First-principles data

formula	symmetry	system	functional	result	expt.
Sr₂Cu₂PAs	P6̄m2	-	HSE06	energy of formation -0.9 eV/atom	-
Al6PAs2Sb3	P3m1	-0.75% biaxial strain in the (0001) plane	r²SCAN	lowest optical phonon at the zone centre (negative if imaginary) 37.28 cm⁻¹; mean lattice thermal conductivity at 300 K 28.20 W/(m K); lattice thermal conductivity across the c axis at 300 K 34.07 W/(m K); mean lattice thermal conductivity at 300 K with a single isotope of each element 28.58 W/(m K)	-
SrZrO₃	R3̄c	-	MACE-MPA-0 (machine-learned potential)	volume 14 Å³/atom	SrZrO3 (Pnma): volume 13.79 Å³/atom (diffraction)
B2 PdAl	Pm3̄m	-	HSE06	density of states within about 0.2 eV of the Fermi level 0.241 states/eV per atom; mean Fermi velocity 13.63 10⁵ m/s	-
TaPt	Pmma	-	r²SCAN	lattice constant a 4.642 Å; lattice constant b 2.787 Å; lattice constant c 5.003 Å; density 19.29 g/cm³; mean distance to the nearest neighbour 2.787 Å; mean distance from Ta to its 12 nearest neighbours 2.843 Å	-
RbCa2O6At	R-3	on the lattice of RbSr2O6At	r²SCAN	lowest optical phonon at the zone centre (negative if imaginary) 53.61 cm⁻¹; mean electronic relative permittivity 3.314; long-wavelength refractive index (mean over directions) 1.821	-
Ti₅In	P2/m	-	HSE06	volume 18 Å³/atom	-
ZnCd₃Te₄	R3m	-	r²SCAN	lowest optical phonon at the zone centre (negative if imaginary) 24.73 cm⁻¹	-